Computed values

HfFeGe in P-62m, -1% biaxial strain in the (10-10) plane / PBEsol / volume: 14.5 Å³ per atom
Al₃AsSb₂ in No. 156 / PET-OMAD-S (machine-learned potential) / bulk modulus: 54 GPa
Hf2GeSiO8 in Cmm2, +3.6% shear strain between [001] and [100] / PET-OMat-S (machine-learned potential) / energy relative to the unstrained cell: 4.890 meV/atom / shear stress: 4.055 GPa
GaAl₂N₃ in No. 164, +1.2% biaxial strain parallel to (101̄0) / PBEsol / volume: 8.8 Å³ per atom
WAl in No. 65 / PBE / density: 11.34 g/cm³ / mean distance to the nearest neighbour: 2.702 Å / lattice constant a: 3.253 Å / lattice constant b: 4.399 Å / lattice constant c: 4.314 Å / mean distance from the Al site to its 14 nearest neighbours: 2.898 Å
VSn₂ in No. 181, +3.6% [0001] uniaxial strain / PBE / magnetic moment: 0.26 μB per atom
ordered SrHf₀.₅Ti₀.₅O₃ in No. 83, -1% [001] uniaxial strain / PBEsol / mean transverse strain: 0.291 %
CuAu-I-type PtMn, shear strain of +1.5% between the [100] and [001] directions / RPBE / density of states within about 0.4 eV of the Fermi level: 0.501 states/eV per atom / largest spin moment on one atom: 3.659 μB; vs experiment: unstrained PtMn (P4/mmm): ordered moment 4.3 μB (powder, for Mn, 295 K, neutron diffraction)